DFT results

We ran PET-MAD-S 1.6 (machine-learned potential) on Zr6CN5 (P-3m1) and found that its shear modulus (VRH average) is 140.3 GPa, its Hill-averaged Young's modulus is 344.9 GPa, its second-order elastic constant C11 is 391.4 GPa, its second-order elastic constant C12 is 110.4 GPa, its second-order elastic constant C13 is 137.1 GPa and its second-order elastic constant C33 is 357.8 GPa.

We ran DFT (PBE) on Cd2MoSiO6 (Fm-3m) and found that its magnetization M is 0.2 μ_B/atom.

When Au2AgSn (P-6m2) (+1% isotropic strain within the (0001) plane) is calculated with DFT-LDA, the mean atomic volume is 21 Å³ per atom.

We ran optB88-vdW on Pt3IrGeSi3 (Pm) and found that its density of states N(E) averaged over approximately EF ± 0.2 eV is 0.263 states/eV per atom.

When MnP-type NiSi is calculated with DFT-LDA, the mean atomic volume is 12 Å³ per atom. In experiments on it, the volume is 12.15 Å³/atom (diffraction).

When Au3AsS3 (R3c) is calculated with DFT (PBEsol), the enthalpy of formation is -0.1 eV/atom.

When Ga3SbN4 (P3m1) (on the lattice of Ga3AlN4) is calculated with HSE06 hybrid DFT, the calculated band gap is 0.0 eV.

When LaFeO3 (Imma) is calculated with DFT (PBE), the density of states N(E) averaged over approximately EF ± 0.2 eV is 0.508 states/eV per atom, the spin polarization P close to the Fermi level is -55.95 % and the largest local magnetic moment (spin contribution) is 2.708 μB. When LaFeO3 (orthorhombic perovskite, Pnma) is measured, the ordered moment is 4.6 μB (for Fe).

When B1 AlN is calculated with HSE06 hybrid DFT, the calculated direct band gap is 6.823 eV. In the lab, AlN (F-43m) shows a smallest direct gap of 5.93 eV (film, spectroscopic ellipsometry).

We ran SevenNet-l3i5 (machine-learned potential) on LiAgCl2 (R-3m) (uniaxial strain ε = -0.8% along [1-100]) and found that its lowest zone-center optical phonon frequency (negative if imaginary) is 64.37 cm^-1.

We ran PBE+D3(BJ) on TiSn3Se8 (P2/m) (+2.25% biaxial strain in the (100) plane, other dimensions held) and found that its density of states N(E) averaged over approximately EF ± 0.4 eV is 0.409 states/eV per atom, its E(ε) − E(0) is 9.291 meV per atom and its average in-plane stress (tensile positive) is 2.597 GPa.

We ran GW (G₀W₀@PBE) on ordered W0.5Mo0.5S0.5Se1.5 (P3m1) (-2% isotropic strain within the (0001) plane) and found that its calculated band gap is 1.2 eV.

When Rb2O6IBr (R3m) (+1.5% biaxial strain in the (10-10) plane) is calculated with DFT (PBEsol), the mean atomic volume is 18 Å³ per atom.

We ran DFT (PBEsol) on BaSb2 (P21/m) ([001] axis strained by +2.4%, remaining dimensions unchanged) (remark: doubtful) and found that its density of states N(E) averaged over approximately EF ± 0.2 eV is 0.147 states/eV per atom.

We ran DFT (PBE) on MgI2O6 (P21) and found that its smallest first-neighbour distance of magnesium is 2.081 Å and its largest Mg–ligand distance in the first coordination shell is 2.146 Å.

When C (Fd-3m) (+3% biaxial strain in the (001) plane) is calculated with DFT-LDA, the E(ε) − E(0) is 35.52 meV per atom and the average in-plane stress (tensile positive) is 32.66 GPa.

When monoclinic WO3 (P21/c) ([010] axis strained by +2%, remaining dimensions unchanged) is calculated with DFT (PBEsol), the E(ε) − E(0) is 1.137 meV per atom and the uniaxial stress (+ tensile, − compressive) is 1.876 GPa.

We ran DFT (PBE) on Cu6SnSb (Pmm2) (uniaxial strain ε = +3% along [001]) and found that its mean atomic volume is 15 Å³ per atom.

When RuCoNiSi6 (I4mm) (at p = 6 GPa) is calculated with DFT (PBEsol), the a is 3.743 Å, the lattice constant c is 16.73 Å, the density is 5.486 g/cc, the average nearest-neighbor distance ⟨dNN⟩ is 2.302 Å, the smallest first-neighbour distance of cobalt is 2.269 Å and the largest Co–ligand distance in the first coordination shell is 2.296 Å.

We ran DFT-LDA on ordered Sn0.25Si0.25Ge0.5 (P-4m2) and found that its enthalpy of formation is 0.1 eV/atom.

When tiemannite (HgSe) (+3% isotropic strain within the (001) plane) is calculated with DFT (PBEsol), the density is 7.908 g/cc, the average nearest-neighbor distance ⟨dNN⟩ is 2.675 Å, the smallest first-neighbour distance of selenium is 2.675 Å, the largest Se–ligand distance in the first coordination shell is 2.675 Å and the out-of-plane strain ε⊥ for the (001) orientation is -4.648 %. In experiments on unstrained HgSe (zincblende, F-43m), the density is 8.22 g/cm³.

When Cd2HgTe3 (P3m1) is calculated with PET-OMat-S+D3(BJ) (machine-learned potential), the second-order elastic constant C44 is 8.86 GPa, the Poisson's ratio νH in the Hill approximation is 0.374, the polycrystalline longitudinal elastic wave velocity vl is 2.872 km s⁻¹, the transverse elastic wave velocity in the polycrystal is 1.288 km s⁻¹ and the ΘD (elastic) is 132.4 K.

We ran r2SCAN meta-GGA on TiTaN2 (R-3m) and found that its density of states N(E) averaged over approximately EF ± 0.2 eV is 0.412 states/eV per atom and its average Fermi velocity is 8.186 10⁵ m/s.

We ran MEAM (force field) on MnFeNi2 (Pmmm) (-0.75% isotropic strain within the (010) plane) and found that its E(ε) − E(0) is 0.866 meV per atom and its average in-plane stress (tensile positive) is -1.601 GPa.

We ran DFT (PBE) on GaAlBN3 (P3m1) (at p = 4 GPa) and found that its a is 2.974 Å, its lattice constant c is 7.282 Å, its density is 4.451 g/cc, its average nearest-neighbor distance ⟨dNN⟩ is 1.730 Å, its smallest first-neighbour distance of aluminum is 1.848 Å and its largest Al–ligand distance in the first coordination shell is 1.881 Å.

We ran DFT (PBE) on MgSnN2 (R3m) (+1% uniaxial strain along [0001]) and found that its average lateral strain is -0.172 %.

When Ba2VTaO6 (P4/mmm) is calculated with MACE-MPA-0 (machine-learned potential), the mean atomic volume is 14 Å³ per atom.

We ran DFT (PBE) on ordered Hf0.5Ti0.5O2 (Cmmm) (cell parameters taken from GeTiO4) (remark: without LO-TO splitting) and found that its top zone-centre optical mode is 933 cm^-1.

We ran HSE06@PBE on LaLuAl2O6 (P4/mmm) and found that its calculated band gap is 4.9 eV.

When Sc2BN3 (I4/mmm) is calculated with DFT (PBE), the mean atomic volume is 11 Å³ per atom.

When CrMnPSb (P3m1) is calculated with r2SCAN meta-GGA, the density of states N(E) averaged over approximately EF ± 0.2 eV is 0.434 states/eV per atom, the average Fermi velocity is 4.508 10⁵ m/s, the spin polarization P close to the Fermi level is -15.88 % and the largest local magnetic moment (spin contribution) is 2.966 μB.

When cubic SrTiO3 (Pm-3m) is calculated with DFT-LDA, the mean atomic volume is 12 Å³ per atom. In the lab, it shows a volume of 11.91 Å³/atom (diffraction).